Computed values

Within a learned potential, harmonic, on a structure that the potential relaxed and DFT didn't, trigonal Si<sub>2</sub>OS<sub>3</sub> (space group P-31m) is found to have a lowest optical phonon at Γ (negative if imaginary) by a learned potential of 58 cm⁻¹, a highest phonon at Γ without the LO shift by a learned potential of 1184 cm⁻¹, a lowest phonon among the waves that double the cell (negative if imaginary) by a learned potential of 22 cm⁻¹, a most imaginary phonon (negative, or 0 if there is none) by a learned potential of 0 cm⁻¹, a top of the phonon spectrum by a learned potential of 1269 cm⁻¹ and a mean phonon frequency by a learned potential of 370 cm⁻¹.
hexagonal NaPd<sub>3</sub>Cd<sub>4</sub>Tl (space group P6/mmm) (element: Na) was studied in a learned potential, harmonic, on a structure that the potential relaxed and DFT didn't, where its lowest optical phonon at Γ (negative if imaginary) by a learned potential equals 33 cm⁻¹, its highest phonon at Γ without the LO shift by a learned potential equals 237 cm⁻¹, its lowest phonon among the waves that double the cell (negative if imaginary) by a learned potential equals 8 cm⁻¹, its most imaginary phonon (negative, or 0 if there is none) by a learned potential equals 0 cm⁻¹, its top of the phonon spectrum by a learned potential equals 237 cm⁻¹ and its mean phonon frequency by a learned potential equals 106 cm⁻¹.
monoclinic NaMgBeF<sub>5</sub> (space group C2/c) was studied in a learned potential, harmonic, on a structure that the potential relaxed and DFT didn't, where its lowest optical phonon at Γ (negative if imaginary) by a learned potential equals -15 cm⁻¹, its highest phonon at Γ without the LO shift by a learned potential equals 861 cm⁻¹, its lowest phonon among the waves that double the cell (negative if imaginary) by a learned potential equals -34 cm⁻¹, its most imaginary phonon (negative, or 0 if there is none) by a learned potential equals -34 cm⁻¹ and its top of the phonon spectrum by a learned potential equals 928 cm⁻¹.
orthorhombic V<sub>2</sub>Mo<sub>2</sub>Fe<sub>2</sub>Si<sub>5</sub> (space group Ibam) was studied in a learned potential, harmonic, on a structure that the potential relaxed and DFT didn't, where its lowest optical phonon at Γ (negative if imaginary) by a learned potential equals 115 cm⁻¹, its highest phonon at Γ without the LO shift by a learned potential equals 525 cm⁻¹, its lowest phonon among the waves that double the cell (negative if imaginary) by a learned potential equals 74 cm⁻¹, its most imaginary phonon (negative, or 0 if there is none) by a learned potential equals 0 cm⁻¹, its top of the phonon spectrum by a learned potential equals 525 cm⁻¹ and its mean phonon frequency by a learned potential equals 269 cm⁻¹.
Within a learned potential, harmonic, on a structure that the potential relaxed and DFT didn't, tetragonal LiCa<sub>6</sub>In<sub>2</sub>O<sub>6</sub> (space group I4/mmm) is found to have a lowest optical phonon at Γ (negative if imaginary) by a learned potential of 54 cm⁻¹, a highest phonon at Γ without the LO shift by a learned potential of 534 cm⁻¹, a lowest phonon among the waves that double the cell (negative if imaginary) by a learned potential of -21 cm⁻¹, a most imaginary phonon (negative, or 0 if there is none) by a learned potential of -21 cm⁻¹ and a top of the phonon spectrum by a learned potential of 536 cm⁻¹.
tetragonal TaNb<sub>5</sub>Sn<sub>2</sub> (space group P-4m2) was studied in a learned potential, harmonic, on a structure that the potential relaxed and DFT didn't, where its lowest optical phonon at Γ (negative if imaginary) by a learned potential equals 77 cm⁻¹, its highest phonon at Γ without the LO shift by a learned potential equals 208 cm⁻¹, its lowest phonon among the waves that double the cell (negative if imaginary) by a learned potential equals 31 cm⁻¹, its most imaginary phonon (negative, or 0 if there is none) by a learned potential equals 0 cm⁻¹, its top of the phonon spectrum by a learned potential equals 214 cm⁻¹ and its mean phonon frequency by a learned potential equals 143 cm⁻¹.
orthorhombic BaY<sub>3</sub>Cu<sub>4</sub> (space group Pmmm) (element: Ba) was studied in a learned potential, harmonic, on a structure that the potential relaxed and DFT didn't, where its lowest optical phonon at Γ (negative if imaginary) by a learned potential equals 30 cm⁻¹, its highest phonon at Γ without the LO shift by a learned potential equals 235 cm⁻¹, its lowest phonon among the waves that double the cell (negative if imaginary) by a learned potential equals 10 cm⁻¹, its most imaginary phonon (negative, or 0 if there is none) by a learned potential equals 0 cm⁻¹, its top of the phonon spectrum by a learned potential equals 243 cm⁻¹ and its mean phonon frequency by a learned potential equals 117 cm⁻¹.
Within a learned potential, harmonic, on a structure that the potential relaxed and DFT didn't, hexagonal Hf<sub>4</sub>B<sub>2</sub>BiS (space group P-6m2) is found to have a lowest optical phonon at Γ (negative if imaginary) by a learned potential of 62 cm⁻¹, a highest phonon at Γ without the LO shift by a learned potential of 573 cm⁻¹, a lowest phonon among the waves that double the cell (negative if imaginary) by a learned potential of 35 cm⁻¹, a most imaginary phonon (negative, or 0 if there is none) by a learned potential of 0 cm⁻¹, a top of the phonon spectrum by a learned potential of 631 cm⁻¹ and a mean phonon frequency by a learned potential of 256 cm⁻¹.
trigonal Na<sub>8</sub>LiAl<sub>3</sub>F<sub>18</sub> (space group P3) was studied in a learned potential, harmonic, on a structure that the potential relaxed and DFT didn't, where its lowest optical phonon at Γ (negative if imaginary) by a learned potential equals 62 cm⁻¹, its highest phonon at Γ without the LO shift by a learned potential equals 692 cm⁻¹, its lowest phonon among the waves that double the cell (negative if imaginary) by a learned potential equals 33 cm⁻¹, its most imaginary phonon (negative, or 0 if there is none) by a learned potential equals 0 cm⁻¹, its top of the phonon spectrum by a learned potential equals 693 cm⁻¹ and its mean phonon frequency by a learned potential equals 297 cm⁻¹.
Within a learned potential, harmonic, on a structure that the potential relaxed and DFT didn't, hexagonal V<sub>3</sub>GaC<sub>2</sub> (space group P6<sub>3</sub>/mmc) is found to have a lowest optical phonon at Γ (negative if imaginary) by a learned potential of 84 cm⁻¹, a highest phonon at Γ without the LO shift by a learned potential of 689 cm⁻¹, a lowest phonon among the waves that double the cell (negative if imaginary) by a learned potential of 48 cm⁻¹, a most imaginary phonon (negative, or 0 if there is none) by a learned potential of 0 cm⁻¹, a top of the phonon spectrum by a learned potential of 715 cm⁻¹ and a mean phonon frequency by a learned potential of 381 cm⁻¹.
MgTi2O5 (space group Cc) was studied in a learned potential, harmonic, on a structure that the potential relaxed and DFT didn't, where its lowest optical phonon at Γ (negative if imaginary) by a learned potential equals 126 cm⁻¹, its highest phonon at Γ without the LO shift by a learned potential equals 807 cm⁻¹, its lowest phonon among the waves that double the cell (negative if imaginary) by a learned potential equals 85 cm⁻¹, its most imaginary phonon (negative, or 0 if there is none) by a learned potential equals 0 cm⁻¹, its top of the phonon spectrum by a learned potential equals 948 cm⁻¹ and its mean phonon frequency by a learned potential equals 409 cm⁻¹. Experiment gives MgTi2O5 (alloy, Cmcm) a highest zone-centre phonon of 782.5 cm⁻¹ (Raman).
Within a learned potential, harmonic, on a structure that the potential relaxed and DFT didn't, hexagonal Pr<sub>3</sub>HfAs<sub>2</sub>F<sub>7</sub> (space group P6<sub>3</sub>cm) is found to have a lowest optical phonon at Γ (negative if imaginary) by a learned potential of 19 cm⁻¹, a highest phonon at Γ without the LO shift by a learned potential of 454 cm⁻¹, a lowest phonon among the waves that double the cell (negative if imaginary) by a learned potential of 15 cm⁻¹, a most imaginary phonon (negative, or 0 if there is none) by a learned potential of 0 cm⁻¹, a top of the phonon spectrum by a learned potential of 464 cm⁻¹ and a mean phonon frequency by a learned potential of 220 cm⁻¹.
rhombohedral La<sub>5</sub>Y<sub>2</sub>Ga<sub>7</sub>O<sub>21</sub> (space group R3) was studied in a learned potential, harmonic, on a structure that the potential relaxed and DFT didn't, where its lowest optical phonon at Γ (negative if imaginary) by a learned potential equals 53 cm⁻¹, its highest phonon at Γ without the LO shift by a learned potential equals 747 cm⁻¹, its lowest phonon among the waves that double the cell (negative if imaginary) by a learned potential equals 54 cm⁻¹, its most imaginary phonon (negative, or 0 if there is none) by a learned potential equals 0 cm⁻¹, its top of the phonon spectrum by a learned potential equals 748 cm⁻¹ and its mean phonon frequency by a learned potential equals 332 cm⁻¹.
Within a learned potential, harmonic, on a structure that the potential relaxed and DFT didn't, Tl2HgS2 (space group I4/mmm) is found to have a lowest optical phonon at Γ (negative if imaginary) by a learned potential of -51 cm⁻¹, a highest phonon at Γ without the LO shift by a learned potential of 361 cm⁻¹, a lowest phonon among the waves that double the cell (negative if imaginary) by a learned potential of -84 cm⁻¹, a most imaginary phonon (negative, or 0 if there is none) by a learned potential of -84 cm⁻¹ and a top of the phonon spectrum by a learned potential of 388 cm⁻¹.
Within a learned potential, harmonic, on a structure that the potential relaxed and DFT didn't, trigonal NaSr<sub>2</sub>C<sub>6</sub>S<sub>2</sub> (space group P3m1) is found to have a lowest optical phonon at Γ (negative if imaginary) by a learned potential of 53 cm⁻¹, a highest phonon at Γ without the LO shift by a learned potential of 1435 cm⁻¹, a lowest phonon among the waves that double the cell (negative if imaginary) by a learned potential of 16 cm⁻¹, a most imaginary phonon (negative, or 0 if there is none) by a learned potential of 0 cm⁻¹, a top of the phonon spectrum by a learned potential of 1505 cm⁻¹ and a mean phonon frequency by a learned potential of 548 cm⁻¹.
Within a learned potential, harmonic, on a structure that the potential relaxed and DFT didn't, rhombohedral Na<sub>5</sub>AgAl<sub>2</sub>F<sub>12</sub> (space group R3) is found to have a lowest optical phonon at Γ (negative if imaginary) by a learned potential of 57 cm⁻¹, a highest phonon at Γ without the LO shift by a learned potential of 682 cm⁻¹, a lowest phonon among the waves that double the cell (negative if imaginary) by a learned potential of 41 cm⁻¹, a most imaginary phonon (negative, or 0 if there is none) by a learned potential of 0 cm⁻¹, a top of the phonon spectrum by a learned potential of 687 cm⁻¹ and a mean phonon frequency by a learned potential of 283 cm⁻¹.
tetragonal Nb<sub>2</sub>GeSi<sub>2</sub>As (space group P4mm) was studied in a learned potential, harmonic, on a structure that the potential relaxed and DFT didn't, where its lowest optical phonon at Γ (negative if imaginary) by a learned potential equals 118 cm⁻¹, its highest phonon at Γ without the LO shift by a learned potential equals 425 cm⁻¹, its lowest phonon among the waves that double the cell (negative if imaginary) by a learned potential equals 70 cm⁻¹, its most imaginary phonon (negative, or 0 if there is none) by a learned potential equals 0 cm⁻¹, its top of the phonon spectrum by a learned potential equals 477 cm⁻¹ and its mean phonon frequency by a learned potential equals 242 cm⁻¹.
Within a learned potential, harmonic, on a structure that the potential relaxed and DFT didn't, tetragonal Zn<sub>2</sub>GaAl<sub>2</sub> (space group I4/mmm) is found to have a lowest optical phonon at Γ (negative if imaginary) by a learned potential of 41 cm⁻¹, a highest phonon at Γ without the LO shift by a learned potential of 233 cm⁻¹, a lowest phonon among the waves that double the cell (negative if imaginary) by a learned potential of 26 cm⁻¹, a most imaginary phonon (negative, or 0 if there is none) by a learned potential of 0 cm⁻¹, a top of the phonon spectrum by a learned potential of 282 cm⁻¹ and a mean phonon frequency by a learned potential of 140 cm⁻¹.
Within a learned potential, harmonic, on a structure that the potential relaxed and DFT didn't, tetragonal TiSnO<sub>4</sub> (space group I4<sub>1</sub>md) (element: Ti) is found to have a lowest optical phonon at Γ (negative if imaginary) by a learned potential of 86 cm⁻¹, a highest phonon at Γ without the LO shift by a learned potential of 807 cm⁻¹, a lowest phonon among the waves that double the cell (negative if imaginary) by a learned potential of 42 cm⁻¹, a most imaginary phonon (negative, or 0 if there is none) by a learned potential of 0 cm⁻¹, a top of the phonon spectrum by a learned potential of 837 cm⁻¹ and a mean phonon frequency by a learned potential of 391 cm⁻¹.
tetragonal Sc<sub>3</sub>C<sub>4</sub> (space group P4/mmm) (element: C) was studied in a learned potential, harmonic, on a structure that the potential relaxed and DFT didn't, where its lowest optical phonon at Γ (negative if imaginary) by a learned potential equals 136 cm⁻¹, its highest phonon at Γ without the LO shift by a learned potential equals 1565 cm⁻¹, its lowest phonon among the waves that double the cell (negative if imaginary) by a learned potential equals -16 cm⁻¹, its most imaginary phonon (negative, or 0 if there is none) by a learned potential equals -16 cm⁻¹ and its top of the phonon spectrum by a learned potential equals 1574 cm⁻¹.
orthorhombic Na<sub>5</sub>C<sub>8</sub>S<sub>2</sub> (space group Imm2) was studied in a learned potential, harmonic, on a structure that the potential relaxed and DFT didn't, where its lowest optical phonon at Γ (negative if imaginary) by a learned potential equals 27 cm⁻¹, its highest phonon at Γ without the LO shift by a learned potential equals 1392 cm⁻¹, its lowest phonon among the waves that double the cell (negative if imaginary) by a learned potential equals 14 cm⁻¹, its most imaginary phonon (negative, or 0 if there is none) by a learned potential equals 0 cm⁻¹, its top of the phonon spectrum by a learned potential equals 1561 cm⁻¹ and its mean phonon frequency by a learned potential equals 542 cm⁻¹.
Within a learned potential, harmonic, on a structure that the potential relaxed and DFT didn't, Cu2BeGeSe4 (space group I-42m) is found to have a lowest optical phonon at Γ (negative if imaginary) by a learned potential of 76 cm⁻¹, a highest phonon at Γ without the LO shift by a learned potential of 524 cm⁻¹, a lowest phonon among the waves that double the cell (negative if imaginary) by a learned potential of 49 cm⁻¹, a most imaginary phonon (negative, or 0 if there is none) by a learned potential of 0 cm⁻¹, a top of the phonon spectrum by a learned potential of 533 cm⁻¹ and a mean phonon frequency by a learned potential of 200 cm⁻¹.
NiAl8Ge (space group P4/mmm) was studied in a learned potential, harmonic, on a structure that the potential relaxed and DFT didn't, where its lowest optical phonon at Γ (negative if imaginary) by a learned potential equals 30 cm⁻¹, its highest phonon at Γ without the LO shift by a learned potential equals 334 cm⁻¹, its lowest phonon among the waves that double the cell (negative if imaginary) by a learned potential equals 19 cm⁻¹, its most imaginary phonon (negative, or 0 if there is none) by a learned potential equals 0 cm⁻¹, its top of the phonon spectrum by a learned potential equals 342 cm⁻¹ and its mean phonon frequency by a learned potential equals 197 cm⁻¹.
MoO2F2 (space group R3c) was studied in a learned potential, harmonic, on a structure that the potential relaxed and DFT didn't, where its lowest optical phonon at Γ (negative if imaginary) by a learned potential equals 56 cm⁻¹, its highest phonon at Γ without the LO shift by a learned potential equals 1032 cm⁻¹, its lowest phonon among the waves that double the cell (negative if imaginary) by a learned potential equals 28 cm⁻¹, its most imaginary phonon (negative, or 0 if there is none) by a learned potential equals 0 cm⁻¹, its top of the phonon spectrum by a learned potential equals 1032 cm⁻¹ and its mean phonon frequency by a learned potential equals 379 cm⁻¹.